Computed values

B32 LiGa by r2SCAN → average volume per atom 15 Å³/atom; vs measured: volume = 14.67 Å³/atom (diffraction)
Cu2ZnSiSe2S2 (C2) by r2SCAN → average volume per atom 19 Å³/atom
Y₂InN (#63) by r2SCAN → average volume per atom 21 Å³/atom
SrCu₄Si (#65) by r2SCAN → average volume per atom 16 Å³/atom
Ca₇AlMo₈O₃₂ (#1) by r2SCANh → average volume per atom 13 Å³/atom
InGa₂AlO₆ (#12) by r2SCAN+rVV10 → average volume per atom 11 Å³/atom
ZnO (#216) by r2SCAN → average volume per atom 12 Å³/atom; vs measured: ZnO (P63mc): volume = 11.80 Å³/atom (diffraction)
CsNdS2 (R-3m) by r2SCAN+rVV10 → average volume per atom 31 Å³/atom
Ag₁₆Mg₇SbO₃₂ (#82) by r2SCAN → average volume per atom 12 Å³/atom
fcc Ce, spin-paired calculation by r2SCAN → average volume per atom 25 Å³/atom; vs measured: Ce (P63/mmc): volume = 34.38 Å³/atom (diffraction)
ErNiIr (Imma) by r2SCAN → average volume per atom 16 Å³/atom
MgTiGa₂ (#123) by r2SCAN → average volume per atom 17 Å³/atom
Ca24AuHf3O32 (P4/mmm) by r2SCAN → average volume per atom 14 Å³/atom
Nd₅Se₂S₂ (#166) by r2SCAN → average volume per atom 27 Å³/atom
Ba₂PtCu (#160) by rev-vdW-DF2 → average volume per atom 36 Å³/atom
Zr₂AlGe (#38) by r2SCAN → average volume per atom 19 Å³/atom
Li₂ZnGeTe₄ (#82) by r2SCAN → average volume per atom 30 Å³/atom
Ti₇GeO₁₆ (#1) by r2SCANh → average volume per atom 10 Å³/atom
NiGa₂Se₄ (#82), spin-paired calculation by r2SCAN → average volume per atom 23 Å³/atom
IrGeAs (#14) by r2SCAN → average volume per atom 17 Å³/atom
MgHfO₃ (#161) by PBE0 → average volume per atom 11 Å³/atom
VAu₇ (#225) by r2SCAN+rVV10 → average volume per atom 17 Å³/atom
ScVO₃ (#73) by HSE06 → average volume per atom 11 Å³/atom
Nb3AlC2 (P63/mmc) by PBEsol → average volume per atom 13 Å³/atom
Hf (Im-3m) by r2SCAN → average volume per atom 22 Å³/atom; vs measured: Hf (P63/mmc): volume = 22.35 Å³/atom (diffraction)
CsZn2(BO3)Cl2 (R32) by HSE06 → average volume per atom 23 Å³/atom
Sr7Mg16PdP16 (Cm) by r2SCANh → average volume per atom 23 Å³/atom
AlGeP (P3m1) by r2SCAN+rVV10 → average volume per atom 21 Å³/atom
Lu₃BiO₆ (#148) by r2SCAN → average volume per atom 15 Å³/atom
BaRh₂B₂ (#139) by r2SCAN → average volume per atom 18 Å³/atom; vs measured: volume = 17.24 Å³/atom (diffraction)
Y₁₅Bi₁₆MoO₄₈ (#146) by r2SCAN → average volume per atom 16 Å³/atom
CaCo2Si3 (Cmcm) by r2SCAN+rVV10 → average volume per atom 14 Å³/atom